Simulation summary

Within PBEsol, an atomically thin sheet of Pt1 S1 Se3 Sn1 (remark: doubtful) is found to have an electron affinity of 4.68 eV.
Au1 Fe2 Ge2 [Pmma, #51] was studied in PBE, where its largest spin moment on one atom equals 2.120 μB.
Within SevenNet-l3i5 (machine-learned potential), Al1 N8 Sc1 Y6 [C2/m, #12] is found to have a formation energy of -1.58 eV/atom.
Within PET-OMAD-S (machine-learned potential), Mg2 N4 Si1 Sn1 [I-4, #82] is found to have an elastic constant C44 of 113.6 GPa, a Poisson's ratio (Hill average) of 0.293, a longitudinal speed of sound in a polycrystal of 7.531 km/s, a transverse speed of sound in a polycrystal of 4.073 km/s and an elastic Debye temperature of 587.1 K.
Within SevenNet-l3i5 (machine-learned potential), ordered NiGe0.25Si0.75 [R3, #146] is found to have a shear modulus (Hill average) of 29.26 GPa, a Young's modulus (Hill average) of 82.84 GPa, an elastic constant C11 of 219.7 GPa, an elastic constant C12 of 139.6 GPa, an elastic constant C13 of 145.8 GPa and an elastic constant C33 of 178.7 GPa.
Ba1 Nb3 O9 Sr2 [P4/mmm, #123] ((110) plane strained biaxially by +2.4%) was studied in PBEsol (remark: doubtful), where its energy relative to the unstrained cell equals 13.68 meV/atom.
Within r²SCAN, potassium chromium disulfide (KCrS2) [R-3m, #166] is found to have a lattice constant a of 3.648 Å, a lattice constant c of 21.25 Å, a density of 3.157 g/cm³, a mean distance to the nearest neighbour of 2.617 Å, a shortest distance from K to its first shell of neighbours of 3.105 Å and a longest distance from K to its first shell of neighbours of 3.105 Å. Experiment gives it a = 3.62, c = 21.2 Å (F5_1 type).
Mo1 S10 Sn4 [P-3m1, #164] was studied in r2SCAN+rVV10 (remark: doubtful: it includes the strain energy of another functional's geometry), where its formation energy equals -0.56 eV/atom.
Mo2 Nb2 Se5 Te3 [Pm, #6] (uniaxial strain ∥ [001]: -1.6%) was studied in PBE+D3(BJ), where its computed band gap equals 0.00 eV.
Hf2 Mo3 N6 W1 [P3m1, #156] (at p = 4.5 GPa) was studied in WC, where its density of states within about 0.4 eV of the Fermi level equals 0.393 states/eV per atom.
Ag2 Br6 Se1 [Fm-3m, #225] was studied in SCAN, where its mean electron effective mass equals 0.31 m_e.
fluorite-type strontium fluoride ((110) plane strained biaxially by -1%) was studied in PBEsol, where its lowest optical phonon at the zone centre (negative if imaginary) equals 216.9 cm⁻¹, its mean electronic relative permittivity equals 2.289 and its long-wavelength refractive index (mean over directions) equals 1.513. Measurements on unstrained SrF2 (Fm-3m) find a refractive index of 1.435 (powder, at 589 nm, grain immersion in white light). Measurements on unstrained SrF2 (fluorite, Fm-3m) find an electronic permittivity of 2.07.